Mn3As in Cmcm
functional: r2SCAN
volume per atom: 15 Å³/atom

AgZn₂InPo₄ in I-42m
functional: r2SCAN
volume per atom: 34 Å³/atom

iron monoboride (FeB) in Cmcm
functional: r2SCAN
volume per atom: 8 Å³/atom
lab value: FeB (Pnma): volume 8.23 Å³/atom (300 K, diffraction)

AgAsSe in Pnma
functional: r2SCAN+rVV10
volume per atom: 25 Å³/atom

SrAg₂ in Imma
functional: revTPSS
volume per atom: 25 Å³/atom
lab value: volume 25.57 Å³/atom (diffraction)

Pd₆SnBi₂ in Pnma
functional: r2SCAN+rVV10
volume per atom: 18 Å³/atom

HfCrB4 in Cmmm
functional: r2SCAN
volume per atom: 9 Å³/atom

Cd4TeSeS2 in I-42m
functional: r2SCAN
volume per atom: 28 Å³/atom

Sr₇Bi₃O₂ in I4/mmm
functional: r2SCAN
volume per atom: 30 Å³/atom

Ba₂CuAg in R3m
functional: r2SCAN+rVV10
volume per atom: 38 Å³/atom

Sc₆RhTe₂ in P-62m
functional: r2SCAN
volume per atom: 22 Å³/atom
lab value: volume 22.00 Å³/atom (diffraction)

KNa₈In₄ in I4/mmm
functional: r2SCAN
volume per atom: 32 Å³/atom

AlSbCl₈ in Cmcm
functional: r2SCAN+rVV10
volume per atom: 27 Å³/atom

La2MgSb4 in P-4m2
functional: vdW-DF-cx
volume per atom: 30 Å³/atom

Ba₂GeSe₂S₂ in Ama2
functional: r2SCAN+rVV10
volume per atom: 30 Å³/atom

Fe9ZnGe2 in P4/mmm
functional: r2SCAN
volume per atom: 12 Å³/atom

ZrV₂Te₄ in C2/m
functional: r2SCAN+rVV10
volume per atom: 26 Å³/atom

Ga₅As₃Se₃ in Cm
functional: r2SCAN+rVV10
volume per atom: 23 Å³/atom

hexagonal zinc metatitanate
functional: vdW-DF3-opt2
volume per atom: 10 Å³/atom

ZnBe₃Te₄ in I-42m
functional: r2SCAN
volume per atom: 24 Å³/atom

KGe3As3 in Pnma
functional: r2SCAN+rVV10
volume per atom: 25 Å³/atom

Tb₂NiMnO₆ in P2₁/c
functional: r2SCAN+U
volume per atom: 11 Å³/atom

rubidium fluorosulfite (RbSO₂F) in P2₁/m
functional: r2SCAN+rVV10
volume per atom: 18 Å³/atom
lab value: volume 19.46 Å³/atom (diffraction)

NiTi₂(PO₄)₃ in R-3c
functional: r2SCAN+U
volume per atom: 12 Å³/atom